First-principles data

With DFT-PBEsol, we obtain for YGe2TaO8 (space group I-4m2) (+3% [001] uniaxial strain) an a-axis length of 6.714 angstrom, a unit-cell edge length c of 6.422 angstrom, a calculated density of 6.231 g/cc, an average nearest-neighbor distance ⟨dNN⟩ of 1.840 angstrom, a distance from yttrium to the closest atom in its first coordination shell of 2.191 angstrom and a distance from Y to its farthest first-shell neighbor of 2.424 angstrom.

Calculations on BaScAuTe3 (space group Cmcm) (-2.4% biaxial strain in the (001) plane) with DFT-HSE06 yield an a-axis length of 4.283 angstrom, a unit-cell parameter b of 14.49 angstrom, a unit-cell edge length c of 11.36 angstrom, a calculated density of 7.179 g/cc, an average nearest-neighbor distance ⟨dNN⟩ of 2.885 angstrom and a distance from scandium to the closest atom in its first coordination shell of 2.951 angstrom.

Calculations on Ca3YCr4O12 (space group Pm) with PBE+U yield an a-axis length of 5.325 angstrom, a unit-cell parameter b of 7.549 angstrom, a unit-cell edge length c of 5.491 angstrom and a β angle of the conventional unit cell of 90.80 °.

With DFT-r2SCAN, we obtain for YAlCO (space group R-3m) an a-axis length of 3.457 angstrom, a unit-cell edge length c of 30.95 angstrom, a calculated density of 4.474 g/cc and an average nearest-neighbor distance ⟨dNN⟩ of 2.037 angstrom.

Calculations on TaNbAl6 (space group P4/mmm) with DFT-r2SCAN yield an a-axis length of 3.835 angstrom, a unit-cell edge length c of 8.542 angstrom, a calculated density of 5.761 g/cc and an average nearest-neighbor distance ⟨dNN⟩ of 2.711 angstrom.

Calculations on TaMo2S3Se3 (space group Cm) (under biaxial strain of +0.5% in the (001) plane) with r²SCAN+D3(BJ) yield an a-axis length of 12.68 angstrom, a unit-cell parameter b of 3.318 angstrom, a unit-cell edge length c of 9.797 angstrom, a calculated density of 6.602 g/cc, an average nearest-neighbor distance ⟨dNN⟩ of 2.461 angstrom and a distance from tantalum to the closest atom in its first coordination shell of 2.433 angstrom.

Calculations on Ag3Rh3Co6Al4 (space group Cm) with DFT-PBEsol yield an a-axis length of 10.30 angstrom, a unit-cell parameter b of 7.742 angstrom, a unit-cell edge length c of 6.984 angstrom, a calculated density of 8.740 g/cc, an average nearest-neighbor distance ⟨dNN⟩ of 2.458 angstrom and a β angle of the conventional unit cell of 131.7 °.

Experiment gives ZnB4O7 (Cmcm) a = 10.85, b = 6.489, c = 5.173 Å (on the paper's own axes). With DFT-PBEsol, we obtain for beta-zinc tetraborate an a-axis length of 10.82 angstrom, a unit-cell parameter b of 6.489 angstrom, a unit-cell edge length c of 5.173 angstrom, a calculated density of 4.034 g/cc and an average nearest-neighbor distance ⟨dNN⟩ of 1.508 angstrom.

Calculations on Ti4SnC2Se (space group P-6m2) (20 GPa) with DFT-r2SCAN yield an a-axis length of 3.105 angstrom, a unit-cell edge length c of 12.29 angstrom, a calculated density of 6.687 g/cc, an average nearest-neighbor distance ⟨dNN⟩ of 2.242 angstrom, a distance from tin to the closest atom in its first coordination shell of 2.827 angstrom and a distance from Sn to its farthest first-shell neighbor of 3.105 angstrom.

With DFT-r2SCAN, we obtain for Ru5CoNi2 (space group I4/mmm) (at 4 GPa) an a-axis length of 5.209 angstrom, a unit-cell edge length c of 7.314 angstrom, a calculated density of 11.41 g/cc, an average nearest-neighbor distance ⟨dNN⟩ of 2.595 angstrom, a distance from nickel to the closest atom in its first coordination shell of 2.595 angstrom and a distance from Ni to its farthest first-shell neighbor of 2.604 angstrom.

With DFT-PBEsol, we obtain for YUBi2 (space group P4/mmm) an a-axis length of 4.415 angstrom, a unit-cell edge length c of 6.225 angstrom, a calculated density of 10.20 g/cc and an average nearest-neighbor distance ⟨dNN⟩ of 3.112 angstrom.

Calculations on Ni2CoGaO6 (space group R3) (+1% biaxial strain in the (0001) plane) with DFT-r2SCAN yield an a-axis length of 4.915 angstrom, a unit-cell edge length c of 13.11 angstrom, a calculated density of 6.212 g/cc, an average nearest-neighbor distance ⟨dNN⟩ of 1.910 angstrom, a distance from nickel to the closest atom in its first coordination shell of 1.893 angstrom and a distance from Ni to its farthest first-shell neighbor of 2.071 angstrom.

Experiment gives unstrained SnS2 (P-3m1) a density of 4.5 g/cm³ (288 to 298 K). Experiment gives unstrained SnS2 (rhombohedral R-3m) a = 3.64, c = 53 Å. With r²SCAN+D3(BJ), we obtain for SnS2 (stannic sulfide) (space group R-3m) (under biaxial strain of +1% in the (10-10) plane) an a-axis length of 3.659 angstrom, a unit-cell edge length c of 54.03 angstrom, a calculated density of 4.334 g/cc, an average nearest-neighbor distance ⟨dNN⟩ of 2.562 angstrom, a distance from tin to the closest atom in its first coordination shell of 2.562 angstrom and a distance from Sn to its farthest first-shell neighbor of 2.579 angstrom.

Calculations on Hf2Si3C5 (space group I-4m2) with DFT-r2SCAN yield an a-axis length of 3.242 angstrom, a unit-cell edge length c of 23.62 angstrom, a calculated density of 6.705 g/cc and an average nearest-neighbor distance ⟨dNN⟩ of 1.982 angstrom.

With r²SCAN+rVV10, we obtain for GeIn4STe6 (space group P-3m1) an a-axis length of 4.186 angstrom, a unit-cell edge length c of 23.32 angstrom, a calculated density of 6.238 g/cc and an average nearest-neighbor distance ⟨dNN⟩ of 2.882 angstrom.

In experiments on BaBiO3 (R-3), a = 6.173, c = 15.015 Å (diffraction). In experiments on BaBiO3 (orthorhombic), the density is 7.88 g/cm³. Calculations on rhombohedral barium bismuth oxide with DFT-HSE06 yield an a-axis length of 6.176 angstrom, a unit-cell edge length c of 14.93 angstrom, a calculated density of 7.964 g/cc, an average nearest-neighbor distance ⟨dNN⟩ of 2.250 angstrom, a distance from bismuth to the closest atom in its first coordination shell of 2.111 angstrom and a distance from Bi to its farthest first-shell neighbor of 2.303 angstrom.